r2SCAN+rVV10 gives Ac3TiBi5 (P63/mcm) a V/N of 32 Å³ per atom.

r2SCAN gives FePS (P21/c) a V/N of 13 Å³ per atom.

r2SCAN predicts that rhombohedral BaSrNH (R3m, rhombohedral) has a V/N of 22 Å³ per atom.

r2SCAN+rVV10 predicts that LiH2AsO4 (Ama2) has a V/N of 10 Å³ per atom. Experimentally, LiH2AsO4 (Pna21) has a volume of 11.31 Å³/atom (diffraction).

r2SCAN+rVV10 gives K2AgBi (P63/mmc) a V/N of 34 Å³ per atom. In the lab, K2AgBi (C2221) shows a volume of 35.01 Å³/atom (diffraction).

r2SCAN+rVV10 gives orthorhombic bismuth tellurium chloride (Pnma, orthorhombic) a V/N of 31 Å³ per atom.

r2SCAN gives Y3AsS2 (I4/mmm) a V/N of 22 Å³ per atom.

r2SCAN gives monoclinic yttrium metaborate (C2, monoclinic) a V/N of 12 Å³ per atom.

r2SCAN+rVV10 predicts that monoclinic CsScSn₂O₆ (C2/m, monoclinic) has a V/N of 15 Å³ per atom.

r2SCAN+rVV10 predicts that NaBaC8 (Pmmm) has a V/N of 11 Å³ per atom.

r2SCAN+rVV10 predicts that monoclinic La₄GeBr₅ (C2/m, monoclinic) has a V/N of 34 Å³ per atom.

r2SCAN predicts that SrRe2O8 (P21/c) has a V/N of 18 Å³ per atom.

r2SCAN predicts that tetragonal ordered Mg₀.₅Cd₀.₅ (P4/mmm, tetragonal) has a V/N of 21 Å³ per atom. Experiment gives Mg0.5Cd0.5 (Pmma) a volume of 21.31 Å³/atom (diffraction).

r2SCAN predicts that tetragonal SrCa₂(O₂)₃ (I4/mmm, tetragonal) has a V/N of 13 Å³ per atom.

r2SCAN gives HgZnPO4 (P-1) a V/N of 16 Å³ per atom.

r2SCAN gives trigonal RbCdAs₃O₆ (P3, trigonal) a V/N of 18 Å³ per atom.

r2SCAN+rVV10 predicts that monoclinic ScGa₂O₃(OH)₃ (Cm, monoclinic) has a V/N of 9 Å³ per atom.

rev-vdW-DF2 gives hexagonal barium zirconium selenide (P6₃/mmc, hexagonal) a V/N of 28 Å³ per atom.

r2SCAN+rVV10 predicts that cubic BaHgI₂ (Fm3̄m, cubic) has a V/N of 37 Å³ per atom.

r2SCAN+rVV10 predicts that orthorhombic RbNaZnTe₂ (Cmc2₁, orthorhombic) has a V/N of 37 Å³ per atom.

HSE06 gives cubic Sr₃ThN₃H (Pm3̄m, cubic) a V/N of 18 Å³ per atom.

r2SCAN predicts that cubic Li₂AuIn (F4̄3m, cubic) has a V/N of 17 Å³ per atom. As measured, it has a volume of 16.90 Å³/atom (diffraction).

r2SCAN+rVV10 predicts that tetragonal KCrTe (P4/nmm, tetragonal) has a V/N of 29 Å³ per atom.

r2SCAN predicts that monoclinic Cs₃H(SH)₂ (C2/m, monoclinic) has a V/N of 28 Å³ per atom.

r2SCAN gives tetragonal MgIn₂SiP₄ (I4̄2m, tetragonal) a V/N of 23 Å³ per atom.

r2SCAN+rVV10 predicts that Li2BaBi2 (I4/mmm) has a V/N of 28 Å³ per atom.

r2SCAN+rVV10 gives orthorhombic indium monochloride (Cmcm, orthorhombic) a V/N of 28 Å³ per atom. In experiments on InCl (P213), the volume is 29.56 Å³/atom (diffraction).

r2SCAN gives tetragonal lanthanum copper oxytelluride (P4/nmm, tetragonal) a V/N of 20 Å³ per atom.

r2SCAN predicts that tetragonal Mg₄Au₃Bi (P4/mmm, tetragonal) has a V/N of 20 Å³ per atom.

r2SCAN+rVV10 gives trigonal Gd₂SnS₂Br₄ (P3̄m1, trigonal) a V/N of 30 Å³ per atom.

r2SCAN+rVV10 predicts that tetragonal RbPdPS₄ (I4/mcm, tetragonal) has a V/N of 29 Å³ per atom.

r2SCAN+rVV10 predicts that tetragonal Cs₂PtCl₄F (P4/mmm, tetragonal) has a V/N of 30 Å³ per atom.